Calculated properties

* SrAgAl6 in P4/mmm, (001) slab, terminated by Sr over Al: r²SCAN work function Φ 2.2 eV
* Ba8NiPdAu2 in P2/m, (10-1) slab, terminated by 2 Ba over 2 Ba and NiPdAu2: r²SCAN work function Φ 2.5 eV
* YAgSb2 in P4/nmm, (001) slab, terminated by half a layer of Sb over Y: r²SCAN work function Φ 4.8 eV
* Zr2PdH2 in I4/mmm, (101) slab, terminated by Pd over H: r²SCAN work function Φ 4.2 eV
* A15 Mo3Ge, (100) slab, terminated by half a layer of Mo over Mo2Ge: r²SCAN work function Φ 4.3 eV
* Sc2Mg2PdPt2Zn in P-4m2, (100) slab, terminated by ScMgPdPt over ScMgPtZn: r²SCAN work function Φ 3.9 eV
* Au2Ga2Sn in P63/mmc, (0001) surface, ending in Ga over Au: r²SCAN work function Φ 4.2 eV
* La3Pt4Ga2 in C2/m, (010) surface, ending in La3Pt4Ga2 over La3Pt4Ga2: r²SCAN work function Φ 3.4 eV
* CoNi3Si4 in Pm, (001) slab, terminated by Si over Ni, Ni, Si, Si and Co: r²SCAN work function Φ 4.6 eV
* Sr3Zn2In4 in C2/m, (100) surface, ending in Sr over In: r²SCAN work function Φ 2.1 eV
* Mg2RhZn in Cmcm, (001) slab, terminated by half a layer of Zn over Mg2Rh: r²SCAN work function Φ 3.7 eV
* HfCo6Ge6 in P6/mmm, (10-10) surface, ending in 2 Ge over 4 Co: r²SCAN work function Φ 4.7 eV
* LaRu4Sb12 in Im-3, (211) slab, terminated by Sb over LaRu (out of LaRu2) and Sb: r²SCAN work function Φ 4.2 eV
* Ti5CN4 in R-3m, (10-11) slab, terminated by N over Ti and N: r²SCAN work function Φ 4.4 eV
* AgCu2SbS4 in I-42m, (102) slab, terminated by AgCu2SbS4 over AgCu2SbS4: r²SCAN work function Φ 5.6 eV
* Sc4C5 in Pbam, (201) surface, ending in C over ScC: r²SCAN work function Φ 2.9 eV
* Ca2Ni7 in R-3m, (0001) slab, terminated by half a layer of Ni over Ca: r²SCAN work function Φ 2.7 eV
* BaIr2GaP in I4mm, (001) slab, terminated by Ba over P: r²SCAN work function Φ 2.6 eV
* Nb4RhPt3 in C2/m, (20-1) slab, terminated by half a layer of Pt over Nb, Pt, Nb and Rh: r²SCAN work function Φ 4.1 eV
* Sc5In2Te2 in Cmce, (110) slab, terminated by Sc over In: r²SCAN work function Φ 3.6 eV
* ordered Hf1.5Zr0.5Ga in Fmm2, (111) slab, terminated by Hf over Ga, Hf and Zr: r²SCAN work function Φ 3.7 eV
* BaPd2Sb2 in P4/nmm, (101) slab, terminated by half a layer of Ba over PdSb: r²SCAN work function Φ 2.9 eV
* Zr6O11 in Pmm2, (100) slab, terminated by Zr3O6 over Zr3O5: r²SCAN work function Φ 2.5 eV
* quadruple perovskite BiMn7O12 in Cm, (20-1) slab, terminated by 2 O over Mn4O: r²SCAN work function Φ 5.1 eV
* dhcp La in P63/mmc, (10-10) surface, ending in half a plane of La over La: r²SCAN work function Φ 2.9 eV; vs experiment: La (P63/mmc): work function 3.5 eV (photoelectric measurement)
* La2Cu2GeSi in P-6m2, (0001) slab, terminated by CuGe over La: r²SCAN work function Φ 5.0 eV
* Sn3Se4 in C2/m, (001) slab, terminated by Se over Sn: r2SCAN+rVV10 work function Φ 5.2 eV
* Mg2V4O9 in C2/c, (10-1) slab, terminated by half a layer of O over half a layer of O and O: r²SCAN work function Φ 3.8 eV
* MgNi6Si6 in P6/mmm, (0001) slab, terminated by 3 Ni over Si: r²SCAN work function Φ 4.8 eV
* FeGa5 in I4/mcm, (101) slab, terminated by Ga over Fe: r²SCAN work function Φ 4.1 eV
* LuNi4Au in F-43m, (110) slab, terminated by half a layer of Ni over LuNi2Au: r²SCAN work function Φ 4.0 eV
* Ba3Al5 in P63/mmc, (10-11) surface, ending in Ba over Ba and Al: r²SCAN work function Φ 2.1 eV